Formula	Symmetry	Case	Theory	Cell volume per atom [Å³ per atom]	observed
InMgN2Ti4	P-6m2	-	DFT (r2SCAN)	14.5	-
Hf5Mg	P4/mmm	-	TM	21.9	-
Hf2Zr2O	P-3m1	-	r2SCAN+D3(BJ)	18.5	-
Cu4V3	P6/mmm	-	vdW-DF-cx	12.5	-
Be3HgS4	P-43m	-	vdW-DF3-opt2	17.0	-
NiAs-type palladium monotelluride	-	+1% (0001) biaxial strain	N12	21.2	unstrained PdTe (P63/mmc): volume 21.17 Å³/atom (diffraction)
Cd2OS	I-42d	-	SG4	20.1	-
InAl4SbAs4	Imm2	-	AM05	25.2	-
cadmium gallium selenide	P-42m	-	SevenNet-l3i5 (machine-learned potential)	27.0	CdGa2Se4 (I-4): volume 25.28 Å³/atom (diffraction)
CdIn4Mg3Pt4	P-43m	-	HISS	21.2	-
MgZn2O3	Immm	-	optB86b-vdW	9.8	-
GaGd3O	P-4m2	-	hybrid DFT (HSE06)	21.6	-
As6Ga5In	P31m	under uniaxial strain of -3% in the [11-20] direction	DFT (PBEsol)	23.1	-
CdMgSSe	P3m1	-	DFT-LDA	25.1	-
Zr6WPt	I4/mmm	at 1.5 GPa	DFT (PBEsol)	19.7	-
SSeZr4	C2/m	-	hybrid DFT (HSE06)	20.9	-
Rb2SnTe4Zn2	C2/m	-	DFT-LDA	31.8	-
Cu2Hg2MgSr	P-3m1	-	r2SCAN-L	22.0	-
Au4Rb4S3Se	Imm2	-	PET-OMAD-S (machine-learned potential)	30.0	-
IrIn2	Fm-3m	-	SCAN	20.8	-
lutetium pyrosilicate	C2/m	-1.5% (100) biaxial strain	DFT (PBEsol)	12.3	unstrained Lu2Si2O7 (C2/m): volume 12.51 Å³/atom (293 K, diffraction)
CaZrTiPt2	I-4m2	-	hybrid DFT (HSE06)	21.6	-
GaNiPdTi	F-43m	-	SCAN	13.6	-
Al6HfTi	P4/mmm	-	MACE-MPA-0 (machine-learned potential)	16.2	-
AgCu2Sn2	P-6m2	-	DFT-LDA	18.6	-
TiMoRu3Co3	P-4m2	-	hybrid DFT (HSE06)	12.5	-
Mo2Rh	Fd-3m	-	SevenNet-l3i5 (machine-learned potential)	16.2	-
CsH2K	R3m	-	PBEsol+D4	24.7	-
MgZnZr2	P4/mmm	-	hybrid DFT (HSE06)	20.0	-
AgTi	P4/mmm	-	SG4	16.3	volume 17.17 Å³/atom (diffraction)
Mo2C	P-31m	-	LAK	12.8	-
Cd6Zn2SSe7	P3m1	-	rev-vdW-DF2	27.6	-